Calculations on Ca₈Hg₆AlCd (space group Cmmm) with r2SCAN meta-GGA yield a heat of formation of -0.52 eV atom⁻¹. Measurements on Co (cubic close-packed (fcc), nanocrystalline, Fm-3m) find an ordered moment of 1.8 μB (film, 21.6 nm, for Co, 300 K, SQUID magnetometry). With WC, we obtain for beta-cobalt metal a DOS near EF (about ±0.2 eV) of 1.139 states/eV per atom, a mean Fermi velocity ⟨vF⟩ of 3.755 10⁵ m/s, a spin polarization around the Fermi energy of -73.36 % and a maximum atom-resolved spin moment of 1.667 μ_B. Calculations on Hf₅Mn₄Cu (space group P4/mmm) (-1.2% uniaxial strain along [110]) with DFT (PBEsol) yield a lattice parameter a of 3.122 Å, a cell parameter along the c axis of 15.84 Å, a calculated density of 12.65 g/cm³, an average nearest-neighbor distance of 2.679 Å, a minimum first-shell coordination distance d_min of Mn of 2.639 Å and a maximum distance from Mn to its first-shell neighbors of 2.738 Å. Calculations on Li₂InNiF₈ (space group Cmmm) with r2SCAN meta-GGA (remark: doubtful) yield an electron band mass of 3.16 mₑ.